formula & space group & system & experiment & theory & result \\
\hline
Heusler MgNi2Sb & - & - & - & WC & density of states within about 0.2 eV of the Fermi level 0.444 states/eV per atom; mean Fermi velocity 5.984 10⁵ m/s \\
orthorhombic OsB2 & - & +1.2% (010) biaxial strain & unstrained OsB2 (Pmmn): volume = 9.14 Å³/atom (diffraction) & DFT (r2SCAN) & volume 9 Å³ per atom \\
NbSiAs & P4/nmm & - & - & DFT (LDA) & density of states within about 0.2 eV of the Fermi level 0.201 states/eV per atom \\
LaNiC2 & Amm2 & - & - & DFT (r2SCAN) & density of states within about 0.2 eV of the Fermi level 0.469 states/eV per atom; mean Fermi velocity 3.099 10⁵ m/s; Drude plasma energy (mean over directions) 3.244 eV; resistivity times mean free path, ρλ (mean over directions) 16.12 10⁻¹⁶ Ω m² \\